First-principles data

[r2SCAN+rVV10] rhombohedral B2CdO6Pb [R-3, No. 148]: hole conductivity effective mass (directional harmonic mean) = 1.472 m0
[DFT-PBEsol] rhombohedral ordered Mg0.25Zn0.75S [R3m, No. 160] (remark: without LO-TO splitting): highest optical phonon frequency at Γ = 389 cm⁻¹
[PET-OMAD-S+D3(BJ) (machine-learned potential)] CdHgBe5S7 [R3m]: minimum optical phonon frequency ω_min at the Γ point (imaginary modes negative) = 23.57 cm⁻¹
[r2SCAN+rVV10] NbZn2 [I4/mmm]: mean atomic volume = 15 Å³/atom; vs expt.: NbZn2 (P63/mmc): volume 15.02 Å³/atom (diffraction)
[DFT-r2SCAN] monoclinic Ge2Ru [C2/m, No. 12], at 20 GPa (remark: doubtful: the average over energy may be far from the value at the Fermi level itself, and can even change the other way): electronic density of states near the Fermi level (within about 0.2 eV) = 0.157 states/eV per atom
[WC] tetragonal silver mercuric iodide (Ag2HgI4) [P-42m, No. 111]: mean atomic volume = 37 Å³/atom; vs expt.: volume 36.41 Å³/atom (diffraction)
[HSE12s] beta-ZrSi [Cmcm]: calculated band-gap energy = 0.0 eV; vs expt.: ZrSi (phase not stated): band gap 0 eV (metallic, no gap)
[DFT-HSE06] trigonal AgH6Rb2Rh [P-3m1, No. 164], (0001) plane strained biaxially by -4.5%, remaining dimensions unchanged: calculated minimum vertical band gap = 3.435 eV
[DFT-HSE06] hexagonal BiK2Na [P63/mmc, No. 194]: mean atomic volume = 40 Å³/atom
[LDA+U+SOC] tetragonal magnesium telluride (MgTe) [P42/mnm, No. 136]: mean atomic volume = 34 Å³/atom; vs expt.: MgTe (P63mc): volume 33.00 Å³/atom (diffraction)
[DFT-HSE06] tetragonal ordered PdIn0.5Al0.5 [P4/mmm, No. 123] (remark: doubtful): mean carrier speed at the Fermi energy = 9.880 10⁵ m/s
[DFT-r2SCAN] tetragonal SnTe4Zn3 [I-42m, No. 121]: average electron effective mass = 0.23 m0